First-principles data

(110)-oriented BC₂N surface (space group P222₁, No. 17), thickness t = 5.1 Å by HSE06@PBE => calculated band gap 2.48 eV; vs expt.: bulk BC2N (phase not stated): band gap = 2.0 eV
(110)-oriented Li₂SiO₃ surface (space group Cmc2₁, No. 36), thickness t = 9.2 Å by HSE06@PBE => calculated band gap 6.16 eV
1T-SnSe₂ by PBE+D3(BJ) => calculated band gap 0.26 eV; vs expt.: band gap = 1.0 eV (1T layered hexagonal (trigonal), optical absorption)
InGa₂Al₃P₆ (space group Cm, No. 8) by GGA-PBEsol => calculated band gap 1.40 eV
(110)-oriented chalcopyrite AgGaS₂ surface (space group I4̄2d, No. 122), thickness t = 18.0 Å by PBE0@PBE => calculated band gap 3.30 eV; vs expt.: bulk AgGaS2 (I-42d): band gap = 2.7 eV (300 K, thermal gap)
LaYSc₂O₆ (space group Pmn2₁, No. 31) by HSEsol => calculated band gap 6.07 eV
CdMgSSe (space group P3m1, No. 156) by HSE03 => calculated band gap 2.59 eV
GaScO3 (space group P3m1), sheet, 1 layer by PBE+D3(BJ) => calculated band gap 1.30 eV
PdSn4 (space group Ccce), (001) surface, 6.4 Å film by vdW-DF-cx => calculated band gap 0.00 eV
ZrPCl (space group P3m1, No. 156), free-standing 2D crystal, 3-layer by LDA => calculated band gap 0.85 eV
(110)-oriented Si₃C surface (space group Imm2, No. 44), thickness t = 16.1 Å by GGA-PBEsol => calculated band gap 0.00 eV
Sn₄Se₅S₃ (space group Cm, No. 8), free-standing 2D crystal, 1L nanosheet by PBE+D3 => calculated band gap 0.86 eV